Task: estimate the r2SCAN+D3(BJ) result for Hf substituting for Nb in LaNbO4 in I41/a (25% Hf).
Answer: calculated width of the largest electronic gap close to EF 4.428 eV and calculated ε(lowest unoccupied) − ε(highest occupied) 0.000 eV
Experiment gives LaNbO4 (C2/c) an optical gap of 4.35 eV (from a fit that allows for excitons, at an unstated temperature, by diffuse reflectance, on a powder).

Task: estimate the hybrid DFT (HSE06) result for the Ge_Ga defect (site 2 of 3) in AlGa₂Ag₃Se₆ in I-4 (1 in 4) (remark: doubtful: a missing or small moment may come from starting with too little spin, or none).
Answer: calculated width of the largest electronic gap close to EF 0.924 eV, calculated ε(lowest unoccupied) − ε(highest occupied) 0.000 eV, total spin magnetic moment of the cell 0.000 μ_B and max. atomic spin moment ms 0.000 μ_B

Task: estimate the hybrid DFT (HSE06) result for Bi substituting for S (next to 6 Pb) in Pb6SnS7 in R-3 (1 in 28) (remark: doubtful: the k-mesh, or the interpolation on it, may be too coarse).
Answer: calculated width of the largest electronic gap close to EF 0.542 eV

Task: estimate the hybrid DFT (HSE06) result for the Zr_Sc defect (4-fold site) in Sc₄MgCaO₈ in R3m (1 in 16).
Answer: calculated width of the largest electronic gap close to EF 5.500 eV and calculated ε(lowest unoccupied) − ε(highest occupied) 0.000 eV